| Formula | Symmetry | System | experimental value | Theory | Mean atomic volume [Å^3/atom] |
|---|---|---|---|---|---|
| AlRhMg | No. 107 | - | - | PBEsol | 15.4 |
| Cs5H4 | No. 164 | - | - | r2SCAN+rVV10 | 37.2 |
| Os2HfSc | No. 225 | - | - | r2SCAN | 16.7 |
| ThYO3I | No. 164 | - | - | r2SCAN | 19.6 |
| W2Ta2O11 | No. 166 | - | - | r2SCAN+rVV10 | 15.3 |
| Pt2PdCu2O5 | No. 66 | - | - | r2SCAN | 11.9 |
| GdSI | No. 59 | - | - | vdW-DF-cx | 34.4 |
| Nb3YSe6 | No. 182 | - | - | r2SCAN | 22.9 |
| NaO3 | No. 54 | - | NaO3 (Imm2): volume 13.33 Å³/atom (diffraction) | r2SCAN+rVV10 | 12.5 |
| Zr5CN4 | No. 166 | - | - | r2SCAN | 12.3 |
| Mo13C10 | No. 25 | no spin | - | r2SCAN | 11.1 |
| Sn9HgSe18 | No. 160 | - | - | r2SCAN+rVV10 | 27.3 |
| ZrSc2Ge5Te | No. 59 | - | - | r2SCAN | 20.1 |
| SnSr3S4 | No. 47 | - | - | r2SCAN+rVV10 | 26.6 |
| Zn4CuLaSr3Na2Si5 | No. 160 | - | - | r2SCAN+rVV10 | 22.3 |
| ErIr2Al3 | P6/mmm | - | - | r2SCAN | 16.9 |
| MnMgO3 | No. 161 | - | - | HSE06 | 9.3 |
| V2O5 | No. 40 | - | V2O5 (Pmmn): volume 12.91 Å³/atom (diffraction) | r2SCAN | 13.0 |
| CuDy2RbS4 | No. 63 | - | - | r2SCAN+rVV10 | 22.9 |
| Ta2Ag3Cs6AsTe4S8 | No. 70 | - | - | r2SCAN+rVV10 | 34.1 |
| HfSnSe4 | Pmc21 | - | - | r2SCAN+rVV10 | 26.1 |
| Al3GaO6 | No. 8 | - | - | r2SCAN | 9.6 |
| Zn2Mg4As3N9 | No. 36 | - | - | HSE06 | 11.8 |
| Ni5Fe6Ca4 | No. 189 | - | - | r2SCAN | 17.0 |
| Ru22H3 | P21/m | - | - | r2SCAN | 12.4 |
| CdPbO2 | No. 15 | - | - | r2SCAN | 17.0 |
| ZrHfYO5Cl | No. 14 | - | - | r2SCAN+rVV10 | 13.5 |
| Sn3PtO8 | No. 31 | - | - | r2SCAN+rVV10 | 11.7 |
| ZnAgTlSiS4 | No. 82 | - | - | r2SCAN+rVV10 | 21.7 |
| AlIn2Mg4CuAgLiS10 | No. 4 | - | - | r2SCAN | 22.1 |
| Sc3Gd2Rb5O10 | No. 63 | - | - | r2SCAN+rVV10 | 15.6 |
| GaFe4B4 | No. 71 | - | - | r2SCAN | 8.7 |